tetragonal Rh2ZnIn (P4/mmm), -1% biaxial strain in the (110) plane
functional: r²SCAN
remark: without LO-TO splitting
highest Γ-point phonon frequency: 218 cm-1

Hf2Ti2O (P4/mmm), +1% uniaxial strain along [110]
functional: PBEsol+DMFT
largest lasting magnetic moment of any d shell in the paramagnetic regime: 0.141 μB
largest unscreened (instantaneous) d-shell local moment: 1.601 μB
m*/m_band: 1.132

tetragonal RbKH2Cl4 (I422)
functional: r²SCAN
cell volume per atom: 25.0 A^3/atom

BiAsO4 (Pbcn)
functional: r2SCAN+D3(BJ)
lowest optical phonon frequency at Γ (imaginary shown as negative): 33.22 cm-1
ε_∞ (isotropic average): 4.835
polarization-averaged long-wavelength refractive index: 2.199
observed: BiAsO4 (tetrarooseveltite, scheelite type, I41/a): refractive index 2.2 (at 589 nm, mean index)

orthorhombic InGa2As3 (C222)
functional: r²SCAN
cell volume per atom: 24.6 A^3/atom

cubic Sr6ZrO8 (Fm-3m)
functional: r2SCAN+rVV10
remark: doubtful: it includes the strain energy of another functional's geometry
ΔE_f: -3.25 eV atom⁻¹

fluorite cadmium fluoride (Fm-3m), -0.75% uniaxial strain along [111]
functional: rev-vdW-DF2
cell volume per atom: 13.3 A^3/atom
observed: unstrained CdF2 (Fm-3m): volume 13.03 Å³/atom (diffraction)

tetragonal CdBe4SSe4 (I-4m2)
functional: PBEsol
compression modulus: 76 GPa

orthorhombic SbAsOS2 (Cmc21)
functional: HSE06+D3(BJ)
ΔE_f: -0.48 eV atom⁻¹

orthorhombic W2CrMo3 (Amm2)
functional: PBEsol
longitudinal wave velocity of the polycrystalline aggregate: 5.949 km/s
polycrystalline transverse sound velocity: 3.169 km/s
Debye temperature from elastic constants: 429.1 K

LaPd2Au2Ag (Imm2)
functional: r2SCAN+SOC
cell volume per atom: 19.3 A^3/atom

tetragonal MnHg3Se4 (P-42m)
functional: HISS
CBM effective mass: 0.09 m0

tetragonal cupric oxide (P42/mmc), +2.4% uniaxial strain along [001]
functional: OFR2
density of electronic states g(E) within roughly 0.2 eV on either side of the Fermi level: 0.552 states/eV per atom
average band velocity magnitude at E_F: 3.020 10⁵ m/s

hexagonal SrAgP (P-6m2), on the lattice of SrPdP
functional: HSE06
computed bandgap: 0.00 eV

rhombohedral CdZn4S4Se (R3m)
functional: PBEsol
lowest optical phonon frequency at Γ (imaginary shown as negative): 32.17 cm-1

AgAlTe2 (I-42d), -0.8% uniaxial strain along [110]
functional: r2SCAN+SOC
computed lowest direct band-gap energy E_dir: 1.535 eV
observed: unstrained AgAlTe2 (chalcopyrite, I-42d): band gap 2.27 eV (direct)

monoclinic Rb2KTlI4 (P2/m), +2.4% uniaxial strain along [100], other dimensions held
functional: DD-r2SCANH
computed lowest direct band-gap energy E_dir: 5.654 eV

tetragonal W5Al (P4/mmm), on the lattice of Cr5Al
functional: r²SCAN
mean nearest-neighbor separation: 2.571 Å
d_avg (W site to first-shell neighbours): 2.695 Å

cubic VMnGa2 (F-43m)
functional: rSCAN
remark: doubtful: a missing or small moment may come from starting with too little spin, or none
density of electronic states g(E) within roughly 0.2 eV on either side of the Fermi level: 0.155 states/eV per atom

BeZn2S3 (P3m1)
functional: AK13
hole effective mass m_h* harmonically averaged over directions: 0.598 m0

tetragonal W3Rh2Pt (P4/mmm)
functional: r²SCAN
density of electronic states g(E) within roughly 0.2 eV on either side of the Fermi level: 0.470 states/eV per atom
direction-averaged Drude plasma frequency: 5.808 eV
intraband plasma energy for polarisation parallel to the basal plane: 6.392 eV
direction-averaged resistivity scaling figure of merit (ρ_0λ): 11.37 10⁻¹⁶ Ω m²
ρ_0λ within the basal plane: 9.515 10⁻¹⁶ Ω m²
ρ × λ parallel to the c axis: 18.64 10⁻¹⁶ Ω m²

orthorhombic Y2InSi (Amm2)
functional: PBEsol
compression modulus: 78 GPa

trigonal VMoSSe3 (P3m1), on the lattice of TaMoSSe3
functional: r2SCAN+D3(BJ)
computed bandgap: 0.00 eV

cubic CoZn (Pm-3m)
functional: HSE06
remark: doubtful
cell volume per atom: 13.8 A^3/atom